DFT results

formula & symmetry & system & method & remark & result & experiment \\
\hline
Au2AgPd & P-6m2 & (11-20) surface, 5.8 Å film & DFT-r2SCAN & - & near-Fermi-level density of states (DOS, window half-width ≈ 0.2 eV) 0.403 states/eV per atom & - \\
altaite (lead monotelluride) & - & - & PET-MAD-S 1.6 (machine-learned potential) & - & E$_f$ -0.53 eV per atom & formation enthalpy -70.6 kJ/mol (at 298 K) \\
Fe-Pt-Ni-Pd compound Fe$_2$Pt$_2$NiPd & P1 & - & DFT-PBEsol & doubtful: it includes the strain energy of another functional's geometry & ΔH$_{mix}$ relative to FePtNi (Cm) and FePtPd (Cm) 11.77 meV per atom & - \\
hexagonal trisodium antimonide(10$\bar{1}$0) surface & - & 13.9 Å thick film & DFT-r2SCAN & doubtful: it includes the strain energy of another functional's geometry & γ$_{surf}$ 0.74 J/m^2 & - \\
niobium nitride (Nb$_3$N$_5$) & Cmcm & (001)-oriented surface, 15.5 Å thick film & DFT (LDA) & - & ionisation energy 4.91 eV & - \\
ordered Hf$_{0.5}$Ti$_{0.5}$Si & Pmc2$_1$ & Zr incorporated on the Ti sublattice (Zr$_{\mathrm{Ti}}$), 12.5% Zr substitution & DFT-PBEsol & - & near-Fermi-level density of states (DOS, window half-width ≈ 0.4 eV) 0.360 states/eV per atom & - \\
MoSTe & P3m1 & neutral S-on-Te antisite (site 4 of 4), 36-atom cell & PBE+D3(BJ) & - & mean outward displacement of first-shell atoms from the defect site -0.072 Å; greatest distance moved by any host atom 0.072 Å & - \\
ordered InAs$_{0.5}$Sb$_{0.5}$ & Pmn2$_1$ & - & DFT-PBE & - & E$_f$ -0.17 eV per atom & - \\
pyrargyrite (silver orthothioantimonite) & R3c & Sn incorporated on the Sb sublattice (Sn$_{\mathrm{Sb}}$), substitution level 1/6 & DFT (LDA) & doubtful: it includes the strain energy of another functional's geometry & substitutional energy -0.20 eV & - \\
Ta2VC3 & Immm & (001) surface, 9.2 Å film & DFT-PBEsol & - & γ$_{surf}$ 3.81 J/m^2 & - \\
B20 PtAl & P213 & (001) surface, 7.4 Å film & DFT-PBE & - & mean nearest-neighbour distance 2.545 Å; distance between the top and bottom atomic planes of the slab 5.600 Å; minimum interatomic distance 2.513 Å & - \\
B2CSe & R3m & neutral B vacancy (3-fold site), 28-atom cell, from the pure elements & PET-OMat-S (machine-learned potential) & - & formation energy E$_f$ 2.87 eV & - \\
cadmium zinc telluride (Cd$_2$ZnTe$_3$) & P3m1 & (11$\bar{2}$0)-oriented surface, 4.5 Å thick film & PBE+D3(BJ) & - & ionisation energy 5.34 eV & - \\
Sb3In2 & P-3m1 & (10-11) surface, 14.3 Å film & DFT-PBE & - & calculated E$_g$ 0.00 eV & - \\
W2Se3Te & C2/m & - & PBE+D3(BJ) & - & directional harmonic mean hole mass ⟨1/m$_h$*⟩⁻¹ 0.963 m_e & - \\
BiSb$_3$Se$_2$Te$_4$ & Cm & two-dimensional crystal, 1-layer-thick film & r2SCAN+D3(BJ) & doubtful & directional harmonic mean hole mass ⟨1/m$_h$*⟩⁻¹ 0.249 m_e & - \\
β-zirconium monosilicide & Cmcm & - & MACE-MPA-0 (machine-learned potential) & - & E$_f$ -0.94 eV per atom & ZrSi (phase not stated): formation enthalpy -154.81 kJ/mol (298 K) \\
silicon(IV) selenide (SiSe$_2$) & I$\bar{4}$2d & - & DFT-PBE & - & density ρ 3.752 g/cm³; mean nearest-neighbour distance 2.312 Å; cell parameter a 5.979 Å; unit cell dimension c 9.211 Å; mean interatomic distance between selenium and its 2 nearest neighbouring atoms 2.312 Å & SiSe2 (phase not stated): density 3.665 g/cm³ \\
gallium aluminum arsenide (Ga$_2$AlAs$_3$) & Imm2 & (100)-oriented surface, 8.1 Å thick film & HSE06@PBE & - & calculated E$_g$ 1.76 eV & - \\
2H-aluminium nitride & - & neutral Al self-interstitial (Al$_{\mathrm{i}}$), N-rich limit, 48-atom supercell & revPBE+D3(BJ) & doubtful: it includes the strain energy of another functional's geometry & formation energy E$_f$ 12.66 eV & - \\
rock-salt magnesium monoxide(001) surface & - & 8.4 Å thick film & WC & doubtful: it includes the strain energy of another functional's geometry & γ$_{surf}$ 0.97 J/m^2 & surface energy 1.15 J/m² ((001) face, extrapolated to 0 K) \\
ordered Cd$_{0.5}$Mg$_{0.5}$S$_{0.75}$Se$_{0.25}$ & Pmm2 & Bi incorporated on the Mg sublattice (Bi$_{\mathrm{Mg}}$) (next to 4 S), 25% Bi substitution & DFT (LDA) & doubtful & total spin magnetic moment of the cell 0.278 μ_B; maximum local spin moment 0.086 μ_B & - \\
Pb$_3$Se$_2$Te & P2$_1$/m & - & DFT-PBEsol & - & calculated E$_g$ 0.35 eV & - \\
sodium indium telluride (NaInTe$_2$) & I4/mcm & - & DFT-PBE & doubtful: it includes the strain energy of another functional's geometry & E$_f$ -0.57 eV per atom & - \\